Q: What does r2SCAN give for tetragonal NbN [No. 109]?
A: The calculated band-gap energy is 0.5 eV.
In the lab, NbN (Fm-3m) shows a band gap of 0 eV (a metal, no gap).

Task: estimate the r2SCAN+rVV10 result for orthorhombic TiLaOS₂ [No. 62].
Answer: density ρ 4.91 g cm⁻³ and E_coh 6.26 eV per atom